Pb3CdSeTe3 [Pmmm], -3.6% uniaxial strain along [010] | GFN1-xTB (tight binding) (remark: without LO-TO splitting) | highest optical phonon frequency at Γ: 161 cm-1
zirconium nitride [P6<sub>3</sub>/mmc], +1% uniaxial strain along [0001] | DFT-PBEsol (remark: without LO-TO splitting) | highest optical phonon frequency at Γ: 627 cm-1
matlockite-type SrFCl, -1.2% biaxial strain in the (001) plane | DFT-PBEsol (remark: without LO-TO splitting) | highest optical phonon frequency at Γ: 316 cm-1
osmium diselenide [Pnnm] | DFT-PBEsol (remark: without LO-TO splitting) | highest optical phonon frequency at Γ: 309 cm-1
cubic strontium titanate [Pm-3m], +2% biaxial strain in the (110) plane, other dimensions held | DFT-PBE (remark: without LO-TO splitting) | highest optical phonon frequency at Γ: 486 cm-1; vs expt.: unstrained SrTiO3 (cubic perovskite, Pm-3m): highest zone-centre phonon = 546.1 cm⁻¹ (single crystal, 300 K, FTIR reflectivity)
CdZnS2 [P-4m2] | PBEsol+U (remark: without LO-TO splitting) | highest optical phonon frequency at Γ: 305 cm-1
MnPdPt<sub>2</sub>Ni<sub>4</sub> [Pmm2] | PET-OMat-S (machine-learned potential) (remark: without LO-TO splitting) | highest optical phonon frequency at Γ: 243 cm-1
Mg<sub>2</sub>ZnO<sub>3</sub> [I4/mmm] | rigid-ion Morse (force field) (remark: without LO-TO splitting) | highest optical phonon frequency at Γ: 653 cm-1
La2Si2O7 [Fd-3m], -2.4% uniaxial strain along [001] | r2SCAN+rVV10 (remark: without LO-TO splitting) | highest optical phonon frequency at Γ: 687 cm-1
KAgBr<sub>2</sub> [P-3m1] | DFT-PBEsol (remark: without LO-TO splitting) | highest optical phonon frequency at Γ: 149 cm-1
PbSiAs2 [R3m], -0.75% biaxial strain in the (0001) plane | PBE+D3(BJ) (remark: without LO-TO splitting) | highest optical phonon frequency at Γ: 432 cm-1
alpha-lithium oxide | PBE+D3(BJ) (remark: without LO-TO splitting) | highest optical phonon frequency at Γ: 559 cm-1; vs expt.: highest zone-centre phonon = 520 cm⁻¹ (antifluorite, powder, Raman spectroscopy)
cubic gallium arsenide, +1.5% biaxial strain in the (110) plane, other dimensions held | DFT (LDA) (remark: without LO-TO splitting) | highest optical phonon frequency at Γ: 265 cm-1; vs expt.: unstrained GaAs (F-43m): highest zone-centre phonon = 269.1 cm⁻¹ (polycrystal, 295 K, micro-Raman)
ordered W<sub>0.5</sub>Mo<sub>0.5</sub>Te<sub>2</sub>, 2D sheet, +1.6% biaxial strain in its plane | Stillinger-Weber (force field) (remark: without LO-TO splitting) | highest optical phonon frequency at Γ: 316 cm-1
Ta3Al5 [Pmmm] | PET-MAD-S 1.6 (machine-learned potential) (remark: without LO-TO splitting) | highest optical phonon frequency at Γ: 364 cm-1
B3 zinc oxide | RPBE (remark: without LO-TO splitting) | highest optical phonon frequency at Γ: 340 cm-1; vs expt.: ZnO (P63mc): highest zone-centre phonon = 552 cm⁻¹ (the silent B1 mode, at 10 K, by inelastic neutron scattering, on a single crystal)
InAlSb2 [P-4m2], -0.75% biaxial strain in the (001) plane | DFT-PBE (remark: without LO-TO splitting) | highest optical phonon frequency at Γ: 302 cm-1
ordered Sc<sub>0.8</sub>Ga<sub>0.2</sub>N [I4/mmm], on the lattice of Sc4InN5 | DFT-r2SCAN (remark: without LO-TO splitting) | highest optical phonon frequency at Γ: 665 cm-1
Cu<sub>4</sub>NCl [P-43m] | SevenNet-l3i5 (machine-learned potential) (remark: without LO-TO splitting) | highest optical phonon frequency at Γ: 492 cm-1
Sc3C2Cl [P-3m1] | DFT-r2SCAN (remark: without LO-TO splitting) | highest optical phonon frequency at Γ: 628 cm-1
MgGaAlSe4 [I-4] | DFT-r2SCAN (remark: without LO-TO splitting) | highest optical phonon frequency at Γ: 364 cm-1
Ag1 As2 Cu1 S2 [Pmc21] | PET-OMAD-S (machine-learned potential) (remark: without LO-TO splitting) | highest optical phonon frequency at Γ: 365 cm-1
TiNbGe<sub>2</sub>Si<sub>2</sub> [C2] | SevenNet-l3i5 (machine-learned potential) (remark: without LO-TO splitting) | highest optical phonon frequency at Γ: 402 cm-1
In5AlAs2Sb4 [P3m1] | PET-OMAD-S (machine-learned potential) (remark: without LO-TO splitting) | highest optical phonon frequency at Γ: 339 cm-1